Computed values

compound; space group; case; method; remark; calculated lowest direct band-gap energy E_dir [eV]; measured
MoWS₃Te; Pm; -; GW (G₀W₀@PBE); -; 1.655; -
magnesium zinc oxide MgZn₃O₄; I4/mmm; (100) slab, d_slab = 6.4 Å; DFT-r2SCAN; -; 2.289; Mg0.25Zn0.75O (alloy, wurtzite, P63mc): band gap 3.8 eV (film, 300 K, optical absorption)
indium aluminum arsenide InAl₃As₄; P3m1; -; N12-SX; -; 1.985; -
indium sulfide (010) surface; Fddd; d_slab = 5.4 Å; DFT-r2SCAN; -; 2.611; bulk In2S3 (β, I41/amd): smallest direct gap 2.03 eV (300 K, optical)
AlAg₂BO₄; I4̄; -; optPBE-vdW; -; 1.302; -
GaAl4P2As3; I-4m2; -; GAM; -; 1.813; -
Na3Sr2CaSb2Bi; Amm2; (010) surface, 20.9 Å film; HISS; -; 1.004; -
cadmium selenide (001) surface; P4₂/mnm; d_slab = 8.6 Å; HSEsol; -; 2.320; bulk CdSe (P63mc): band gap 1.8 eV (0 K)
silver bismuth fluoride AgBiF₄; I4₁md; (110) slab, d_slab = 10.8 Å; DFT-PBEsol; -; 2.874; -
francium tin iodide Fr₂SnI₄; I4/mmm; (001) slab, d_slab = 9.6 Å; HSE12s; -; 1.321; -
TiTl₂Cl₂Br₄; C2/m; -; DFT-HSE06; -; 2.708; -
cesium sodium telluride CsNaTe; P4/nmm; (100) slab, d_slab = 5.2 Å; DFT-HSE06; -; 2.335; -
barium lanthanum tin oxide BaLa₂SnO₆; P2₁/c; (001) slab, d_slab = 8.7 Å; HISS; -; 4.370; -
calcium scandium hafnium arsenide Ca₃Sc₂HfAs₆; C2/m; (010) slab, d_slab = 11.8 Å; DFT-HSE06; -; 0.994; -
ULa2O6; P-3m1; (11-20) surface, 7.8 Å film; HISS+SOC; -; 3.729; -
NaIBr₃; P1̄; -; DFT-HSE06; -; 2.624; -
lead bismuth sulfide PbBi₂S₄; R3̄m; sheet, 2L; HISS+SOC; -; 0.974; -
anticotunnite lithium sulfide (010) surface; -; d_slab = 7.5 Å; HISS; -; 4.335; -
potassium hexafluoroiridate(V); -; (11-20) film, ~8 Å thick, indexed on the ordered crystal's axes, outermost F replaced by Br; HISS; doubtful: the cells may be in different spin or electronic states, so their differences needn't come from the stated change; 0.991; -
hexagonal LaH₃O₃ (0001) surface; -; d_slab = 5.7 Å; GW (G₀W₀@PBEsol); doubtful; 6.662; -
cesium borohydride (001) surface; F4̄3m; d_slab = 3.6 Å; HISS; -; 6.850; -
strontium aluminum bismuth oxide Sr₂AlBiO₆; I4/m; (100) slab, d_slab = 5.6 Å; r2SCAN+rVV10; -; 1.352; -
potassium lithium thorium sulfide K₂Li₂ThS₄; C2/m; (010) slab, d_slab = 8.2 Å; DFT-HSE06; -; 2.455; -
Hg4ZnSe2Te3; Imm2; (100) surface, 8.9 Å film; PBEsol+D3; -; 0.859; -